DFT results

Ag2HfGeO5 (P21/c) by r2SCAN+rVV10 => formation energy per atom -1.94 eV/atom
SrCa2H6 (Pnma) by DFT (r2SCAN) => bulk modulus B0 45 GPa
Fe9O10 (P-1) by spin-polarised G0W0 from HSE06 => energy of the lowest unoccupied d state relative to the CBM (G0W0 on HSE06) 0.00 eV
Al2Se3 (dialuminum triselenide) (Cmce), spin-unpolarized by r2SCAN+rVV10 => V/N 26.5 Å³ per atom; vs expt.: Al2Se3 (Cc): volume 24.63 Å³/atom (diffraction)